DFT results

Compound	Symmetry	System	Theory	Remark	Maximum zone-center phonon frequency (no LO-TO splitting) [cm⁻¹]	measured
TiNi4Au	F-43m	-	MACE-MPA-0 (machine-learned potential)	without LO-TO splitting	338	-
hexagonal AlW₂HfC₂	P6₃/mmc	-	PET-OMat-S (machine-learned potential)	without LO-TO splitting	730	-
rhombohedral Mo₄S₃	R-3m	-	rev-vdW-DF2	without LO-TO splitting	364	-
rhombohedral Sc₃C	R-3c	-	SevenNet-l3i5 (machine-learned potential)	without LO-TO splitting	466	-
Al5P2AsSb2	Imm2	-	DFT-PBEsol	without LO-TO splitting	413	-
BaMg2Si2O7	C2/c	+2% uniaxial strain along [100]	DFT-r2SCAN	without LO-TO splitting	1040	-
trigonal GaCoMoC	P-3m1	-	PET-OMat-S (machine-learned potential)	without LO-TO splitting	628	-
RbAuSe	Cmcm	-2% biaxial strain in the (001) plane	DFT-PBEsol	without LO-TO splitting	235	-
orthorhombic Cu₃MnTe₂Se₂	Cmm2	-	DFT-r2SCAN	without LO-TO splitting	263	-
rhombohedral potassium hexafluorobismuthate	R-3	-	SevenNet-l3i5 (machine-learned potential)	without LO-TO splitting	512	-
orthorhombic Ni₃FeMn₄	Pmmm	-	SevenNet-0 (machine-learned potential)	without LO-TO splitting	270	-
HgIn4P4Se	R3m	-	PET-OMat-S (machine-learned potential)	without LO-TO splitting	311	-
Ge4SiC5	Cm	-	MACE-MPA-0 (machine-learned potential)	without LO-TO splitting	830	-
cubic SnBa₆O₈	Fm-3m	-	rigid-ion Morse (force field)	without LO-TO splitting	582	-
cubic CoCr₃	Pm-3n	-	PET-OMat-S (machine-learned potential)	without LO-TO splitting	277	-
monoclinic Li₃POSe₃	Cm	-	SevenNet-0 (machine-learned potential)	without LO-TO splitting	805	-
Nb2PtPd3	Pmm2	-	PET-OMAD-S (machine-learned potential)	without LO-TO splitting	211	-
tetragonal SnCo₂Pt₅	I4/mmm	-	DFT-PBEsol	without LO-TO splitting	251	-
monoclinic Au₄Pd₃Ta₂	C2/m	-	DFT-PBEsol	without LO-TO splitting	196	-
rhombohedral BiCsS₂	R3m	-	DFT-PBEsol	without LO-TO splitting	249	-
ZnSc2O	R-3m	-	SevenNet-l3i5 (machine-learned potential)	doubtful: it relaxed to a cell whose proportions differ from the given one's by over 8%; without LO-TO splitting	503	-
cubic Pd₃Si	Pm-3m	-	rev-vdW-DF2	without LO-TO splitting	240	-
trigonal Se	P3221	-	DFT-PBEsol	without LO-TO splitting	201	highest zone-centre phonon = 236 cm⁻¹ (chain-structured selenium, powder, Raman spectroscopy)
tetragonal ordered Cs₀.₅Rb₀.₅H	P4/mmm	(110) in-plane biaxial strain of -2.4%	DFT-PBEsol	without LO-TO splitting	737	-